1. CrMoN2 (P63/mmc): SevenNet-0 (machine-learned potential) atomic volume 9.3 A^3/atom
2. HCdOCl (P6_3mc, No. 186): DFT-PBEsol heat of formation -1.16 eV atom⁻¹; vs observed: formation enthalpy = -498 kJ/mol (powder, 298 K, observed value from the National Bureau of Standards thermochemical tables)
3. GeSSe (P3m1, No. 156): PBE+D3(BJ) volumetric mass density 4.885 g/cm3, average nearest-neighbor distance 2.481 Å, a-axis lattice constant 3.510 Å, lattice parameter c 5.851 Å, average distance from Ge to its 6 nearest neighbors 2.494 Å; vs observed: GeSSe (α): density = 4 g/cm³
4. NaLiBi2Te4 (Pmma, No. 51), 2/2 SL: PET-OMat-S (machine-learned potential) atomic volume 32.0 A^3/atom
5. A15 InNb3: LAK (remark: doubtful: it includes the strain energy of another functional's geometry) heat of formation 0.02 eV atom⁻¹
6. PtSSe, sheet, two layers, parallel, Se over Se: LDA (VWN) calculated minimum direct band gap 0.843 eV
7. cadmium dichloride (CdCl2), ultrathin sheet, two monolayers in the same orientation, chlorine above cadmium: LDA (VWN) calculated minimum direct band gap 3.504 eV
8. WSSe, ultrathin sheet, two monolayers in the same orientation, sulfur above tungsten: hybrid DFT (HSE06) calculated energy band gap 1.63 eV